{"compound": "PdTeSe", "space_group": "#31", "method": "r²SCAN", "average volume per atom [Å3/atom]": 23}
{"compound": "LiAgIn₂Se₂S₂", "space_group": "#5", "method": "MACE-MPA-0+D3(BJ) (machine-learned potential)", "bulk modulus K [GPa]": 45}
{"compound": "Ti₂InN", "space_group": "#166", "method": "PBEsol", "lowest optical phonon frequency at Γ (imaginary shown as negative) [1/cm]": 105.2}
{"compound": "Zr2TiVN4", "space_group": "I4/mmm", "method": "SevenNet-0 (machine-learned potential)", "remark": "not the ground state", "G_VRH [GPa]": 95.29, "modulus of elasticity (Hill average) [GPa]": 257.6, "elastic stiffness coefficient c11 [GPa]": 503.9, "elastic stiffness coefficient c12 [GPa]": 182.8, "elastic stiffness coefficient c13 [GPa]": 160.2, "elastic stiffness coefficient c33 [GPa]": 593.1}
{"compound": "PbO₂", "space_group": "#62", "method": "SevenNet-0 (machine-learned potential)", "remark": "without LO-TO splitting", "highest Γ-point phonon frequency [1/cm]": 514, "experiment": "PbO2 (P42/mnm): highest zone-centre phonon 653 cm⁻¹ (Raman)"}
{"compound": "Rb3AgO2", "space_group": "Ibam", "method": "r²SCAN", "remark": "doubtful", "orientationally averaged effective hole mass (harmonic average) [m_0]": 4.071}
{"compound": "Cr₆PdPtN₂", "space_group": "#225", "system": "under +6.75% shear between [001] and [110]", "method": "HSE12s", "magnetization M [μB per atom]": 2.2}
{"compound": "InGa₂Al₃Sb₆", "space_group": "#156", "method": "PBEsol", "lowest optical phonon frequency at Γ (imaginary shown as negative) [1/cm]": 26.30, "isotropic average of the lattice thermal conductivity tensor at 300 K [W/m-K]": 13.23, "lattice contribution to the thermal conductivity normal to the c axis at 300 K [W/m-K]": 15.39, "lattice thermal conductivity (κxx + κyy + κzz)/3 at 300 K with one isotope per element [W/m-K]": 13.38}
{"compound": "Ca₄TeO₃", "space_group": "#221", "method": "LDA", "remark": "doubtful: it includes the strain energy of another functional's geometry", "mixing enthalpy with respect to Fm-3m CaO and Fm-3m CaTe [meV per atom]": 718.5}
{"compound": "CoTi", "space_group": "#123", "system": "cell parameters taken from CoMn", "method": "PBEsol", "remark": "doubtful", "average DOS within approximately ±0.4 eV of the Fermi level [states/eV per atom]": 1.213}
{"compound": "Ba₃Pt₃AlZn₂In₃", "space_group": "#8", "method": "PBEsol", "bulk modulus K [GPa]": 57}
{"compound": "Zr2TiZn", "space_group": "P4/mmm", "method": "HSE06", "elastic stiffness coefficient c13 [GPa]": 98.10, "elastic stiffness coefficient c33 [GPa]": 112.7, "elastic stiffness coefficient c44 [GPa]": 82.73, "Poisson's ratio (Hill)": 0.339, "longitudinal wave velocity of the polycrystalline aggregate [km s⁻¹]": 4.944, "transverse elastic wave velocity in the polycrystal [km s⁻¹]": 2.438}
{"compound": "CsMg₄Sb₃", "space_group": "#123", "method": "r²SCAN", "static relative permittivity": 13}
{"compound": "MgZrRu₄", "space_group": "#216", "system": "cell parameters taken from MgZrFe₄", "method": "MACE-MPA-0 (machine-learned potential)", "lowest optical phonon frequency at Γ (imaginary shown as negative) [1/cm]": 58.93}
{"compound": "AuRh₃", "space_group": "#187", "method": "PET-OMat-S (machine-learned potential)", "elastic stiffness coefficient c44 [GPa]": 37.84, "Poisson's ratio (Hill)": 0.356, "longitudinal wave velocity of the polycrystalline aggregate [km s⁻¹]": 4.492, "transverse elastic wave velocity in the polycrystal [km s⁻¹]": 2.124, "ΘD (elastic) [K]": 287.7}
{"compound": "ZnCd₂Al₃Bi₃Se₃", "space_group": "#8", "method": "PBEsol", "average volume per atom [Å3/atom]": 29}